| compound | space group | experimental value | method | result |
|---|---|---|---|---|
| Cd2O(O2) | P21/c | - | HSE06 | calculated least direct gap 2.03 eV |
| Cu2ZnGeO4 | P2/c | - | HSE06 | calculated least direct gap 2.29 eV; calculated band gap with spin-orbit coupling 2.15 eV |
| Ba4Sc2Hf2O11 | P4/mmm | - | HSE06 | calculated least direct gap 3.20 eV |
| Ag4Sn7Se16 | R-3m | - | HSE06 | calculated least direct gap 0.44 eV |
| spinel cadmium thioaluminate | - | density = 3.65 g/cm³ (spinel, high-pressure phase, made at 4.5 GPa and 400 C, X-ray density); CdAl2S4 (I-4): band gap = 3.82 eV (single crystal, 295 K, transmittance and reflectance) | HSEsol | calculated least direct gap 3.47 eV; calculated band gap with spin-orbit coupling 3.41 eV; density 3.68 g/cm³ |
| CaSO3 | P63 | - | HSE06 | calculated least direct gap 4.12 eV |
| NbO2 | P21/c | - | r²SCAN | calculated least direct gap 0.81 eV |
| Ag4Be8Si3O16 | P-3m1 | - | HSE06 | calculated least direct gap 3.11 eV; calculated band gap with spin-orbit coupling 3.10 eV; density 5.13 g/cm³; energy above competing phases 172 meV/atom |